Calculated properties

CaNbO₃ (R3̄c, no. 167) was studied in DFT-HSE06, where its theoretical energy band gap equals 0.0 eV.
Within PBEsol+DMFT, HfTiSe₂Te₂ (P2/m, no. 10) is found to have a largest paramagnetic-state d-shell local moment at long times of 0.118 μB, a largest equal-time local magnetic moment of any d shell of 1.506 μB and a quasiparticle mass renormalization of 1.116.
InGaN₂ (Pmc2₁, no. 26) was studied in DFT-r2SCAN, where its theoretical energy band gap equals 0.8 eV. In the lab, In0.5Ga0.5N (alloy, wurtzite, P63mc) shows a band gap of 1.75 eV (film, 295 K, optical absorption).
gallium orthotantalate (Cmmm, no. 65) (+3% uniaxial strain along [010]) was studied in DFT (LDA), where its strain energy equals 6.903 meV/atom and its tension-positive uniaxial stress equals 6.610 GPa.
PdNiGe (P4/nmm, no. 129) (+1.5% biaxial strain in the (110) plane, other dimensions held) was studied in rev-vdW-DF2, where its electronic density of states near the Fermi level (within about 0.2 eV) equals 0.186 states/eV per atom.
NiCu₃Ag₂ (P3̄m1, no. 164) (-1% uniaxial strain along [0001]) was studied in DFT-HSE06, where its theoretical energy band gap equals 0.0 eV.
Within DFT (LDA), BaCaY4O8 (F-43m) is found to have an average ε_∞ of 3.876, a n_avg (long-wavelength limit, mean over directions) of 1.969 and a double refraction (n_e − n_o) of 0.000.
Within rSCAN, HfFe2Pd9 (P-3m1) (remark: not the ground state) is found to have an electronic density of states near the Fermi level (within about 0.4 eV) of 0.667 states/eV per atom, a spin polarization ratio near the Fermi energy of -33.53 % and a maximum spin magnetic moment on a single atom of 3.573 μB.